[LDA] CaNi2Si2 [I4/mmm]: cell volume per atom = 14.5 Å³ per atom
[r2SCAN] cubic InW3 [Fm-3m, no. 225]: cell volume per atom = 16.9 Å³ per atom
[LDA] ZrVN2 [R-3m]: cell volume per atom = 9.9 Å³ per atom
[PBEsol] cubic Rb2Te [Fm-3m, no. 225], with the lattice vectors of K2Te: mean nearest-neighbour (NN) spacing = 3.491 Å, average Rb-site bond length (4 nearest neighbors) = 3.491 Å
[PBEsol] wurtzite AlN [P63mc], at 1.5 GPa: cell volume per atom = 10.4 Å³ per atom [experiment: AlN (P63mc) at ambient pressure: volume 10.43 Å³/atom (diffraction)]
[LDA] orthorhombic ordered W0.5Mo0.5Ge0.5Si0.5 [Pmm2, no. 25]: computed bandgap = 0.00 eV
[SevenNet-l3i5 (machine-learned potential)] antifluorite Mg2Si, (001) plane strained biaxially by -0.75% (remark: without LO-TO splitting): maximum zone-center phonon frequency (no LO-TO splitting) = 203 cm⁻¹ [experiment: unstrained Mg2Si (Fm-3m): highest zone-centre phonon 267 cm⁻¹ (at 300 K)]
[PW91] tetragonal WNb3 [P4/mmm, no. 123]: cell volume per atom = 17.7 Å³ per atom